According to PBEsol, AlGaP2 in P3m1 (pressure: 6 GPa) has a cell volume per atom of 19.1 A^3/atom.
According to r2SCAN+rVV10, tetragonal BiLaOS2 (-0.75% uniaxial strain parallel to [110]) has a cell volume per atom of 22.6 A^3/atom.
According to PBE, GeNi4Si3 in Pm (pressure: 16 GPa) has a cell volume per atom of 11.6 A^3/atom.
At the SevenNet-0 (machine-learned potential) level, Hf2IPSi2 in P4mm (+1% uniaxial strain parallel to [001]) (remark: doubtful: it relaxed to a cell whose proportions differ from the given one's by over 8%) shows a cell volume per atom of 20.8 A^3/atom.
According to SevenNet-0 (machine-learned potential), GeSi7VW3 in Imm2 has a cell volume per atom of 13.7 A^3/atom.
At the PET-OMAD-S+D3(BJ) (machine-learned potential) level, AsHfI in P3m1 (-2% isotropic strain within the (0001) plane) shows a cell volume per atom of 24.7 A^3/atom.
According to PBEsol, CHfMoN in Pm (+1% isotropic strain within the (001) plane) has a cell volume per atom of 11.8 A^3/atom.
According to SevenNet-l3i5 (machine-learned potential), AsBiF12Li2 in P-1 (+1% uniaxial strain parallel to [001]) has a cell volume per atom of 14.0 A^3/atom.
At the PBE level, GaInN2 in I-42d shows a cell volume per atom of 13.8 A^3/atom.
At the MACE-MPA-0 (machine-learned potential) level, NaO4V2 in Fd-3m shows a cell volume per atom of 12.1 A^3/atom. Experiment gives NaO4V2 (C2/c) a volume of 11.58 Å³/atom (293 K, diffraction).
According to SevenNet-l3i5 (machine-learned potential), Ni6BSi2 in P-62m has a cell volume per atom of 10.3 A^3/atom. Measurements on Ni6BSi2 (P-62m) find a volume of 10.38 Å³/atom (diffraction).
At the PBE+D3(BJ) level, As3SSe2 in P-3m1 (pressure: 10 GPa) shows a cell volume per atom of 17.8 A^3/atom.
At the PBEsol level, InO4ScZn in R3m shows a cell volume per atom of 12.5 A^3/atom.
At the GFN1-xTB (tight binding) level, CuPt-ordered AlAs2Ga in R3m (-0.75% uniaxial strain parallel to [0001]) shows a cell volume per atom of 22.7 A^3/atom.
At the PBE level, Al7Au3Lu in R-3c (+0.5% uniaxial strain parallel to [11-20]) shows a cell volume per atom of 18.0 A^3/atom. Experiment gives unstrained Al7Au3Lu (R-3c) a volume of 17.52 Å³/atom (diffraction).
At the EAM (force field) level, eta2-AlCu (initial space group P-1) shows a cell volume per atom of 13.4 A^3/atom. When it is measured, the volume is 14.03 Å³/atom (diffraction).
At the r2SCAN level, wurtzite SiGe in P63mc (+3% biaxial strain in the (0001) plane) shows a cell volume per atom of 22.6 A^3/atom.
According to PET-OMat-S (machine-learned potential), TiMoN2 in P-3m1 has a cell volume per atom of 9.9 A^3/atom.
According to PBE, HfSi2Zr in P21/m (-0.5% isotropic strain within the (001) plane) has a cell volume per atom of 17.4 A^3/atom.
According to r2SCAN, B6Ni20Sn3 in Fm-3m has a cell volume per atom of 10.2 A^3/atom. As measured, it has a volume of 10.26 Å³/atom (diffraction).
At the MACE-MPA-0 (machine-learned potential) level, spinel CdAl2O4 in Fd-3m (+0.8% uniaxial strain along [001]) shows a cell volume per atom of 10.8 A^3/atom.
According to GFN1-xTB (tight binding), AsBi3Se3Te3 in R3m has a cell volume per atom of 26.6 A^3/atom.
At the PBE level, Cs2I6NaSc in Fm-3m shows a cell volume per atom of 45.5 A^3/atom.
According to PBEsol, Rb2MnF6 in Fm-3m (+1.6% biaxial strain in the (111) plane) has a cell volume per atom of 17.2 A^3/atom. In the lab, unstrained Rb2MnF6 (Fm-3m) shows a volume of 16.64 Å³/atom (diffraction).